Simulation summary

HSE06+D3(BJ) run on Ti2PSe2, two-dimensional structure finished: theoretical band gap = 0.0 eV
DFT-r2SCAN run on zinc-blende HgSe (remark: doubtful) finished: volume = 30 Å³ per atom [measured: volume = 28.15 Å³/atom (diffraction)]
AM05 run on NiRh2W [I4/mmm] finished: density of states within about 0.4 eV of the Fermi level = 0.947 states/eV per atom
MACE-MPA-0 (machine-learned potential) run on BiLuYO2 [Cmmm], (1,1) superlattice finished: shear modulus (Hill average) = 23.94 GPa, Young's modulus (Hill average) = 63.92 GPa, Poisson's ratio (Hill average) = 0.335, longitudinal speed of sound in a polycrystal = 3.381 km/s, transverse speed of sound in a polycrystal = 1.683 km/s, elastic Debye temperature = 207.7 K
DFT-PBEsol run on GaAlFe4Ti2 [Pmma], (2,2) superlattice finished: mean distance from Ga to its 8 nearest neighbours = 2.483 Å
DFT (LDA) run on CuIrTi2Zr2 [Pmm2], (2,2) superlattice finished: theoretical band gap = 0.0 eV
DFT-HSE06 run on CoMoAs2 [P63/mmc] finished: density of states within about 0.4 eV of the Fermi level = 0.352 states/eV per atom
PET-OMat-S (machine-learned potential) run on FeNiCo6Al4 [Pmmm], 2 + 2 superlattice finished: volume = 12 Å³ per atom
SevenNet-0 (machine-learned potential) run on CoIr2Fe [P4/mmm] finished: elastic constant C44 = 116.7 GPa, highest zone-centre vibration of the computed cell = 205.5 cm⁻¹, Poisson's ratio (Hill average) = 0.372, longitudinal speed of sound in a polycrystal = 4.941 km/s, transverse speed of sound in a polycrystal = 2.233 km/s, elastic Debye temperature = 320.5 K
DFT-PBEsol run on AgCd2Li2 [P4/m], (1,1) superlattice finished: density of states within about 0.4 eV of the Fermi level = 0.306 states/eV per atom
mBEEF run on inverse perovskite InSc3C finished: density of states within about 0.4 eV of the Fermi level = 0.225 states/eV per atom
r2SCAN+SOC run on LuY [P-6m2], (3,3) superlattice finished: volume = 31 Å³ per atom